First-principles data

## InIO3 [P6_3, #173]
RPBE results
density of electronic states g(E) within roughly 0.2 eV on either side of the Fermi level: 0.299 states/eV per atom

## MoCrN2 [R-3m, #166], keeping the TiMoN2 lattice
GGA-PBE results
density of electronic states g(E) within roughly 0.2 eV on either side of the Fermi level: 0.590 states/eV per atom
degree of spin polarisation around EF: 35.86 %
largest atomic spin magnetic moment: 2.661 μ_B

## AlMg [P4/mmm, #123]
r2SCAN meta-GGA results
density of electronic states g(E) within roughly 0.2 eV on either side of the Fermi level: 0.378 states/eV per atom
mean Fermi speed: 12.07 10⁵ m/s
isotropic shear modulus μ (Hill approximation): 37.41 GPa
Young's modulus (Voigt–Reuss–Hill average): 93.13 GPa
elastic constant C11: 112.0 GPa
elastic constant C12: 26.58 GPa

## Hf2Nb3N5 [R-3m], at 10 GPa
GGA-PBEsol results
density of electronic states g(E) within roughly 0.2 eV on either side of the Fermi level: 0.376 states/eV per atom

## alpha-Zr [P63/mmc]
GGA-PBEsol results
density of electronic states g(E) within roughly 0.2 eV on either side of the Fermi level: 1.022 states/eV per atom
mean Fermi speed: 3.343 10⁵ m/s
isotropic shear modulus μ (Hill approximation): 31.49 GPa
Young's modulus (Voigt–Reuss–Hill average): 85.39 GPa
elastic constant C11: 144.7 GPa
elastic constant C12: 70.42 GPa
experiment: shear modulus 35.8 GPa (polycrystal), Young's modulus 98 GPa (hcp), C11 143.4 GPa (hcp, single crystal, 298 K), C12 72.8 GPa (single crystal, ultrasonic)

## ZnCd2MnO4 [P3m1, #156], keeping the MgCd2ZnO4 lattice
PW91 results
density of electronic states g(E) within roughly 0.2 eV on either side of the Fermi level: 0.088 states/eV per atom
degree of spin polarisation around EF: 57.06 %
largest atomic spin magnetic moment: 4.136 μ_B

## SnSi3C2Ge2 [Pm, #6], (010) plane strained biaxially by -1.6%
r2SCAN meta-GGA results
density of electronic states g(E) within roughly 0.2 eV on either side of the Fermi level: 0.029 states/eV per atom
strain energy: 7.908 meV/atom
direction-averaged in-plane stress σip (positive for tension): -4.788 GPa

## VHfSe4, two-dimensional crystal, keeping the HfVS4 lattice
GGA-PBEsol results
density of electronic states g(E) within roughly 0.2 eV on either side of the Fermi level: 0.512 states/eV per atom
degree of spin polarisation around EF: 42.43 %
largest atomic spin magnetic moment: 0.910 μ_B

## Hf5CN4 [R-3m, #166]
GGA-PBEsol results
density of electronic states g(E) within roughly 0.2 eV on either side of the Fermi level: 0.280 states/eV per atom

## NbTaS2Se2, two-dimensional crystal, uniaxial Δa/a0 = +1%, with a the shortest lattice vector
GGA-PBEsol results
density of electronic states g(E) within roughly 0.2 eV on either side of the Fermi level: 0.513 states/eV per atom
strain energy: 0.802 meV/atom
σ2D (uniaxial, tensile positive): 0.776 N/m

## WTaN2 [P-3m1, #164]
DFT-LDA results
density of electronic states g(E) within roughly 0.2 eV on either side of the Fermi level: 0.405 states/eV per atom
mean Fermi speed: 6.079 10⁵ m/s

## ordered NbW0.5Mo0.5 [Pmm2, #25], at p = 12 GPa
GGA-PBE results
density of electronic states g(E) within roughly 0.2 eV on either side of the Fermi level: 0.570 states/eV per atom

## B2 RuAl [Pm-3m], -2% biaxial strain in the (001) plane
revPBE results
density of electronic states g(E) within roughly 0.2 eV on either side of the Fermi level: 0.761 states/eV per atom
mean Fermi speed: 5.676 10⁵ m/s

## BaCaMn2Bi4 [P4mm], +1% biaxial strain in the (100) plane
GGA-PBEsol results
remark: not the ground state; doubtful
density of electronic states g(E) within roughly 0.2 eV on either side of the Fermi level: 0.684 states/eV per atom

## PdPtSi2 [P2_1/m, #11], under +1.5% shear between [010] and [001]
GGA-PBE results
density of electronic states g(E) within roughly 0.2 eV on either side of the Fermi level: 0.252 states/eV per atom
strain energy: 0.870 meV/atom
shearing stress: 1.212 GPa

## NiRu3 [Pmmm, #47], (001) plane strained biaxially by +2%
GGA-PBEsol results
density of electronic states g(E) within roughly 0.2 eV on either side of the Fermi level: 1.220 states/eV per atom
mean Fermi speed: 3.751 10⁵ m/s
strain energy: 18.14 meV/atom
direction-averaged in-plane stress σip (positive for tension): 11.51 GPa

## InNiCo [P3m1, #156], (0001) biaxial strain, ε∥ = +3%, ε⊥ = 0
DFT-LDA results
density of electronic states g(E) within roughly 0.2 eV on either side of the Fermi level: 1.222 states/eV per atom
degree of spin polarisation around EF: -53.96 %
largest atomic spin magnetic moment: 1.121 μ_B

## Ag3Sb [Pmm2, #25]
GGA-PBE results
density of electronic states g(E) within roughly 0.2 eV on either side of the Fermi level: 0.292 states/eV per atom
mean Fermi speed: 9.293 10⁵ m/s

## Pt2GeSi [Pmn21], +1.5% biaxial strain in the (010) plane, other dimensions held
GGA-PBE results
density of electronic states g(E) within roughly 0.2 eV on either side of the Fermi level: 0.264 states/eV per atom
strain energy: 7.070 meV/atom
direction-averaged in-plane stress σip (positive for tension): 4.711 GPa

## YLu [R-3m, #166]
GGA-PBEsol results
density of electronic states g(E) within roughly 0.2 eV on either side of the Fermi level: 1.403 states/eV per atom
mean Fermi speed: 3.351 10⁵ m/s
total energy with respect to the P-6m2 structure: 23.43 meV/atom

## NaPb [P4/mmm]
DFT-LDA results
density of electronic states g(E) within roughly 0.2 eV on either side of the Fermi level: 0.443 states/eV per atom

## AgNiCo2 [F-43m, #216], at p = 10 GPa
GGA-PBE results
density of electronic states g(E) within roughly 0.2 eV on either side of the Fermi level: 1.344 states/eV per atom
mean Fermi speed: 1.874 10⁵ m/s
degree of spin polarisation around EF: -78.02 %
largest atomic spin magnetic moment: 1.857 μ_B

## Se [Pm-3m, #221], (001) plane strained biaxially by +2.4%
GGA-PBEsol results
density of electronic states g(E) within roughly 0.2 eV on either side of the Fermi level: 0.506 states/eV per atom
direction-averaged in-plane stress σip (positive for tension): 3.729 GPa

## Al4Sr [I4/mmm, #139], keeping the SrGa4 lattice
r²SCAN+D3(BJ) results
density of electronic states g(E) within roughly 0.2 eV on either side of the Fermi level: 0.236 states/eV per atom